sodium hafnium zirconium nitride (NaHfZrN3) (C2/m); PBEsol (remark: doubtful); harmonic mean of the directional hole effective masses: 0.463 m0
D019 InNi3, [1-100] axis strained uniaxially by -1.6%; PET-OMat-S (machine-learned potential); lowest zone-centre optic mode frequency (negative when imaginary): 82.52 cm^-1
zinc-blende BAs, (110)-plane biaxial strain: +2%; r²SCAN; computed direct band gap: 3.050 eV [measured: unstrained BAs (zinc blende, F-43m): smallest direct gap 4.12 eV (300 K, spectroscopic ellipsometry)]
Zn3Mg2S2Se3 (R3m); r2SCAN50; computed VBM–CBM gap: 5.37 eV
Ca2N2H (C2/c), lattice fixed to that of Ba2N2H; r²SCAN; lowest zone-centre optic mode frequency (negative when imaginary): -191.3 cm^-1
scandium selenide (ScSe) (P-6m2); r²SCAN; lattice parameter a: 3.671 Å; cell length c: 3.551 Å; mass density: 4.966 g/cm3; mean nearest-neighbour (NN) spacing: 2.765 Å
cesium plutonium bromide (Cs2PuBr6) (P-3m1); PET-OMat-S (machine-learned potential); C44: 1.00 GPa; highest Gamma-point phonon wavenumber of the calculated cell: 176.0 cm^-1; polycrystalline Poisson's ratio ν (Hill average): 0.339; longitudinal acoustic velocity (polycrystalline average): 1.576 km/s; polycrystalline shear wave velocity: 0.777 km/s; elastic Debye temperature θD: 75.36 K
Mg4Te3S (Cm); PBEsol; harmonic mean of the directional hole effective masses: 0.498 m0; Hill shear modulus: 12.06 GPa; Young's modulus E in the Hill approximation: 32.78 GPa; highest Gamma-point phonon wavenumber of the calculated cell: 307.5 cm^-1; alloy formation enthalpy from the P63mc parent compounds MgTe and MgS: 35.14 meV/atom; polycrystalline Poisson's ratio ν (Hill average): 0.359
strontium calcium gallium nitride (Sr2CaGaN3) (P4/mmm); r2SCAN0; computed direct band gap: 1.218 eV
intermetallic YHfAl6 (P-6m2); PBEsol; electronic density of states near the Fermi level (within about 0.2 eV): 0.332 states/eV per atom; Hill shear modulus: 49.33 GPa; Young's modulus E in the Hill approximation: 125.8 GPa; C11: 133.3 GPa; C12: 73.54 GPa; C13: 65.11 GPa
rock-salt CdS, [001] axis strained uniaxially by +3%; mBEEF; strain-induced change in total energy: 3.840 meV/atom; uniaxial stress (+ tensile, − compressive): 2.151 GPa
Ga2Sr2Si2PN5 (P1); HSE06; computed VBM–CBM gap: 3.53 eV
sodium strontium cesium chloride (NaSr2CsCl6) (R3); HSE06; computed VBM–CBM gap: 6.43 eV
Al3GaSb3As (Pm); PBEsol (remark: doubtful: the gap is so narrow that the bands may be inverted); electron band mass: 0.05 m0
ScNiGe (P-62m); PBEsol (remark: without LO-TO splitting); highest-frequency Γ mode without LO–TO splitting: 302 cm^-1
RbBrF (I4/mmm), lattice fixed to that of RbIF; HSE06; computed VBM–CBM gap: 3.48 eV
yttrium indium telluride (YInTe2) (R-3m); PBEsol (remark: without LO-TO splitting); highest-frequency Γ mode without LO–TO splitting: 182 cm^-1
TiMo7 (Cmmm); LDA; electronic density of states near the Fermi level (within about 0.2 eV): 0.516 states/eV per atom
beryllium mercury telluride (BeHg3Te4) (P-4m2); r²SCAN (remark: without LO-TO splitting); highest-frequency Γ mode without LO–TO splitting: 412 cm^-1
W2GeC (P6_3/mmc); vdW-DF2; volume: 14.5 Å3/atom
Sn3GeS2Se6 (P3m1), (0001)-plane biaxial strain: +1.6%; HSE06+D3(BJ); volume: 23.5 Å3/atom
magnesium palladium oxide (Mg2PdO4) (Cmmm); HSE06; computed VBM–CBM gap: 3.40 eV
titanium cobalt germanide (TiCoGe) (P-62m), [11-20] axis strained uniaxially by -3.6%; r²SCAN; magnetization M: 0.16 μ_B/atom
Cd4HgSeTe4 (I-4), +2.4% uniaxial strain along [110], other dimensions held; PET-MAD-S 1.6 (machine-learned potential); strain-induced change in total energy: 3.589 meV/atom; uniaxial stress (+ tensile, − compressive): 1.355 GPa
Ba2Zn2SiAl (P-6m2); r²SCAN; intrinsic resistivity at 300 K: 62.1 μΩ·cm
B2 AlPd (Pm-3m), (001)-plane biaxial strain: +2.4%; PBEsol (remark: doubtful: the k-mesh, or the interpolation on it, may be too coarse); volume: 14.3 Å3/atom
Sn2ZrS5Se (P3m1), (0001)-plane biaxial strain: +0.8%; rVV10; lowest zone-centre optic mode frequency (negative when imaginary): 21.82 cm^-1
KCsH2S2 (Pm), (100)-plane biaxial strain: +1%; HISS; computed direct band gap: 4.570 eV
Sc2Y2As3S (Cmmm); r²SCAN; mean nearest-neighbour (NN) distance of yttrium for a coordination number of 6: 2.806 Å
RhIr (P-3m1); HSE06; volume: 13.8 Å3/atom
Al4TeSe2S (Pm); r2SCAN+D3(BJ); volume: 26.0 Å3/atom
intermetallic Ta2CrIr (P4/mmm), (001)-plane biaxial strain: -1.2%; r²SCAN; lowest zone-centre optic mode frequency (negative when imaginary): 111.3 cm^-1